Computed values

With DFT-r2SCAN, we obtain for KTcO(AsO4) (C2/c) an average volume per atom of 13.3 Å3/atom.
With r2SCAN+U, we obtain for tetragonal O2V (I-4) an average volume per atom of 22.8 Å3/atom. In the lab, O2V (P21/c) shows a volume of 9.79 Å³/atom (diffraction).
Calculations on YSc4N5 (R-3m) with DFT-r2SCAN yield an average volume per atom of 12.0 Å3/atom.
Calculations on cubic GaNbV2 (Fm-3m) with DFT-r2SCAN yield an average volume per atom of 15.2 Å3/atom.
Calculations on triclinic BiGaO2 (P-1) with r2SCAN+rVV10 yield an average volume per atom of 16.1 Å3/atom.
With DFT-r2SCAN, we obtain for tetragonal Co3Mn4Ni (P4/mmm) an average volume per atom of 12.2 Å3/atom.
With r2SCAN+rVV10, we obtain for triclinic O7TiY2 (P-1) an average volume per atom of 13.7 Å3/atom.
With r2SCAN+rVV10, we obtain for monoclinic AlInNbTe5 (P21) an average volume per atom of 33.2 Å3/atom.
Calculations on ScTaGe (I4/mmm) with DFT-r2SCAN yield an average volume per atom of 18.9 Å3/atom.
Calculations on triclinic AlMnO3 (P-1) with r2SCAN+U yield an average volume per atom of 9.4 Å3/atom.
Calculations on orthorhombic Al2As4Ca3 (Pnnm) with r2SCAN+rVV10 yield an average volume per atom of 23.7 Å3/atom.
Calculations on AlNb3O6 (R-3c) with DFT-r2SCAN yield an average volume per atom of 10.9 Å3/atom.